{"formula": "HfZr2C3", "sg": "#139", "case": "(0 0 1) surface plane, 13.9 Å thick film", "xc": "r²SCAN+D3(BJ)+SOC", "work function φ [eV]": 3.94}
{"formula": "enargite-type Cu3PSe4", "case": "point defect Te_Cu (site 2 of 2), 1 in every 12 substituted", "expt.": "undoped Cu3PSe4 (Pmn21): band gap = 1.35 eV (optical band gap)", "xc": "HSE06", "computed widest gap in the density of states around EF [eV]": 0.556, "computed E_gap (HOMO-LUMO) [eV]": 0.000}
{"formula": "Rh2PtAl", "sg": "#119", "xc": "r²SCAN", "near-Fermi-level density of states (DOS, window half-width ≈ 0.4 eV) [states/eV per atom]": 0.969}
{"formula": "In4N3As", "sg": "P3m1", "case": "(11-20) surface, 3.7 Å film", "xc": "PBEsol+D3(BJ)", "ionization potential (IP) [eV]": 5.30}
{"formula": "Ba2LaO3", "case": "(001) film, about 12 Å thick (on the ordered crystal's own axes), with Sr for the outermost Ba", "xc": "LDA", "work function φ [eV]": 2.80}
{"formula": "HfTa2Al2", "sg": "#127", "case": "(1 0 1) surface plane, 10.8 Å thick film", "xc": "HSE06", "work function φ [eV]": 3.88}
{"formula": "TiNbWAl5", "sg": "#123", "xc": "WC", "near-Fermi-level density of states (DOS, window half-width ≈ 0.4 eV) [states/eV per atom]": 0.585}
{"formula": "Mo3Ru2Ni", "sg": "#187", "case": "point defect V_Ru×, 54-site supercell", "xc": "HSE06", "near-Fermi-level density of states (DOS, window half-width ≈ 0.4 eV) [states/eV per atom]": 0.652}
{"formula": "MoSSe", "sg": "#51", "case": "two-dimensional structure, 2-layer", "xc": "rev-vdW-DF2", "ionization potential (IP) [eV]": 5.49}
{"formula": "Ta3Mo", "sg": "#51", "case": "(1 0 0) surface plane, 11.5 Å thick film", "xc": "HSE06", "remark": "doubtful: it includes the strain energy of another functional's geometry", "surface formation energy [J m-2]": 2.81}
{"formula": "B1 MgSe", "case": "point defect Lu_Mg, 1 in every 27 substituted", "xc": "PBEsol", "remark": "doubtful", "ΔE_sub [eV]": -0.55}
{"formula": "Y4AsSe3", "sg": "Pm-3m", "case": "Gd substituting for Y (next to 2 As and 4 Se), 1 in 16", "xc": "PBEsol", "a [Å]": 5.707, "average distance from the impurity site to the 6 nearest atoms [Å]": 2.865, "relative change in volume per atom [%]": 0.237}